formula; symmetry; system; functional; remark; result; experiment
NbTa3O10; Pmm2; -; HSE06@PBE; -; calculated minimum vertical band gap 4.317 eV; -
TlBPAs; R3m; -3% biaxial strain in the (11-20) plane; PBEsol; -; strain along the (11-20) plane normal 3.071 %; -
Zn2TeS; Cm; -; PBEsol; -; V/N 23.2 Å³/atom; -
MoWTe4; -; freestanding sheet; PBEsol; -; E_vac − E_VBM 4.85 eV; -
PbCa2Br6; P-3m1; -; SevenNet-0 (machine-learned potential); -; K0 32 GPa; -
half-Heusler PtGdSb; -; -; r²SCAN; without LO-TO splitting; maximum zone-center phonon frequency (no LO-TO splitting) 151 cm^-1; -
VMg14Na; P-6m2; biaxially strained by +0.8% in the (0001) plane; PBEsol; -; strain along the (0001) plane normal -0.398 %; -
Sc2GeSiO7; Cm; biaxially strained by +0.8% in the (010) plane; PBE; -; "a 6.616 Å; cell parameter along the b axis 8.616 Å; cell parameter along the c axis 4.902 Å; theoretical density 3.689 g/cm3; average nearest-neighbor distance ⟨dNN⟩ 1.766 Å; shortest Si nearest-neighbour distance 1.623 Å"; -
Cd3B2Sn3C2; P-6m2; -; PET-OMAD-S (machine-learned potential); -; "elastic stiffness coefficient c44 25.03 GPa; Poisson's ratio from the Hill-averaged bulk and shear moduli 0.337; longitudinal wave velocity of the polycrystalline aggregate 4.292 km s⁻¹; transverse sound velocity vt of the polycrystalline aggregate 2.131 km s⁻¹; Debye characteristic temperature from elastic data 274.3 K"; -
AlInCdO4; Imma; biaxially strained by +3% in the (001) plane; PBE; -; V/N 12.8 Å³/atom; -
rock salt NbC; Fm-3m; constrained to the NbN lattice; LDA; -; "mean density of states in a window of roughly ±0.2 eV centred on EF 0.338 states/eV per atom; mean magnitude of the group velocity on the Fermi surface 8.570 10⁵ m/s"; -
VCuKN2; P-4m2; -; PET-OMat-S (machine-learned potential); -; V/N 15.6 Å³/atom; -
CuPt; P3m1; biaxially strained by +2.25% in the (0001) plane, cell otherwise fixed; r²SCAN; -; "mean density of states in a window of roughly ±0.2 eV centred on EF 0.554 states/eV per atom; energy relative to the unstrained structure 20.29 meV/atom; average of the two in-plane principal stresses (tension taken as positive) 10.15 GPa"; -
fluorite ThO2; -; biaxially strained by +2% in the (001) plane, cell otherwise fixed; r²SCAN; -; "average nearest-neighbor distance ⟨dNN⟩ 2.458 Å; shortest Th nearest-neighbour distance 2.458 Å; longest Th–neighbour distance in the first coordination sphere 2.458 Å"; -
SnSi7; P3m1; +2% biaxial strain in the (0001) plane; PBEsol; -; "mean density of states in a window of roughly ±0.2 eV centred on EF 0.088 states/eV per atom; energy relative to the unstrained structure 10.27 meV/atom; average of the two in-plane principal stresses (tension taken as positive) 3.636 GPa"; -
WN2; P-6m2; +1% uniaxial deformation along [1-100]; PBE; -; V/N 9.7 Å³/atom; unstrained WN2 (R-3m): volume 13.18 Å³/atom (diffraction)